At the optB88-vdW level, the (010) surface of Ba2HgAsSb in P21/m (4.7 Å film) shows a calculated lowest direct band-gap energy E_dir of 1.171 eV.
According to MS0, Ti2HgBr4(010) in C2/m (film 5.2 angstroms in thickness) has a calculated lowest direct band-gap energy E_dir of 0.650 eV.
At the LDA level, wurtzite CdTe(10-10) (film 7.9 angstroms in thickness) shows a calculated lowest direct band-gap energy E_dir of 1.402 eV. When CdTe (P63mc) is measured, the band gap is 1.47 eV (film, UV-Vis absorption).
According to HISS, an isolated sheet of In3Ga3SSe5 in Cm (1-layer) has a calculated lowest direct band-gap energy E_dir of 2.887 eV.
According to HSE12, the (11-20) surface of BaSnO3 in R-3 (5.7 Å film) has a calculated lowest direct band-gap energy E_dir of 4.574 eV. As measured, bulk BaSnO3 (cubic perovskite, Pm-3m) has a smallest direct gap of 3.57 eV (single crystal, 300 K, STEM-EELS).
According to r²SCAN, Sr4PbS5 in I4/m has a calculated lowest direct band-gap energy E_dir of 2.772 eV.
According to r²SCAN, Y2Te3(001) in Fddd (film 19.3 angstroms in thickness) has a calculated lowest direct band-gap energy E_dir of 1.237 eV.
At the HSE level, ordered CdSe0.5Te0.5 in I-42d shows a calculated lowest direct band-gap energy E_dir of 1.419 eV.
According to LDA, Rb2CdF2Cl2(100) in I4/mmm (film 6.9 angstroms in thickness) has a calculated lowest direct band-gap energy E_dir of 3.265 eV.
At the LDA level, K2PdS2(100) in Immm (film 10.8 angstroms in thickness) shows a calculated lowest direct band-gap energy E_dir of 0.616 eV.
According to HSE, the (11-20) surface of In2Al2P3As in P3m1 (10.1 Å film) has a calculated lowest direct band-gap energy E_dir of 2.397 eV.
At the HSE12 level, the (11-20) surface of Al5P2As2Sb in R3m (6.0 Å film) shows a calculated lowest direct band-gap energy E_dir of 0.864 eV.
At the TASK level, the (110) surface of Al2Se3 in Imm2 (7.3 Å film) shows a calculated lowest direct band-gap energy E_dir of 3.732 eV. As measured, bulk Al2Se3 (defect wurtzite, P63mc) has a band gap of 3.1 eV (300 K).
According to MS0, KAg2PSe4(100) in I-42m (film 13.7 angstroms in thickness) has a calculated lowest direct band-gap energy E_dir of 1.218 eV.
At the N12-SX level, an isolated sheet of SrS2O6 in R3 (3L) (remark: doubtful: the cells may differ in a second way, such as a distortion that only some of them made, so their differences needn't come from the stated change) shows a calculated lowest direct band-gap energy E_dir of 7.500 eV.
According to HSE, a thin (110)-oriented layer of BAs (roughly 12 angstroms thick) has a calculated lowest direct band-gap energy E_dir of 2.026 eV.
According to HSE, Ag2CdSiS3Te(010) in Cm (film 15.7 angstroms in thickness) has a calculated lowest direct band-gap energy E_dir of 2.212 eV.
According to r²SCAN+D4, MgHgZnTe3 in Cm has a calculated lowest direct band-gap energy E_dir of 1.298 eV.
At the LDA level, BeHgS2 in Pmn21 shows a calculated lowest direct band-gap energy E_dir of 0.968 eV.
According to HSE, MgZrIrAl in F-43m has a calculated lowest direct band-gap energy E_dir of 2.011 eV and a harmonic average of the effective mass of holes over crystal directions of 0.562 m0.
At the HSE level, MgCN2 in Pnma shows a calculated lowest direct band-gap energy E_dir of 5.789 eV.
According to rVV10, an isolated sheet of ordered Hf0.8Zr0.2Se2 in C2/m (1-layer) has a calculated lowest direct band-gap energy E_dir of 1.256 eV.
At the GLLB-SC level, Cd3SSeTe(100) in Imm2 (film 8.7 angstroms in thickness) shows a calculated lowest direct band-gap energy E_dir of 2.228 eV.
According to AM05, the (100) surface of Cs2SnBrI3 in Immm (11.5 Å film) has a calculated lowest direct band-gap energy E_dir of 1.363 eV.
At the MGGAC level, CsGaBiH in P3m1 shows a calculated lowest direct band-gap energy E_dir of 0.726 eV.
According to HSE03+SOC, Cs2PbZn2S4(010) in C2/m (film 6.1 angstroms in thickness) has a calculated lowest direct band-gap energy E_dir of 2.141 eV.
At the HSE06+D3(BJ) level, ordered In2S1.5Se1.5 in Pm shows a calculated lowest direct band-gap energy E_dir of 1.281 eV and a harmonic average of the effective mass of holes over crystal directions of 0.605 m0.
At the HSE level, Al2NP(010) in Cm (film 6.9 angstroms in thickness) shows a calculated lowest direct band-gap energy E_dir of 2.640 eV.
According to HSE, Rb2TeCl6(101) in I4/m (film 11.8 angstroms in thickness) has a calculated lowest direct band-gap energy E_dir of 3.699 eV.
According to r²SCAN, Na4AgI5(11-20) in R-3m (film 6.7 angstroms in thickness) has a calculated lowest direct band-gap energy E_dir of 2.833 eV.
At the GGA-PBEsol level, Fr2TlRhF6 in Fm-3m shows a calculated lowest direct band-gap energy E_dir of 1.869 eV.
At the HISS level, the (110) surface of Fr2RbLuF6 in Fm-3m (10.2 Å film) shows a calculated lowest direct band-gap energy E_dir of 7.710 eV.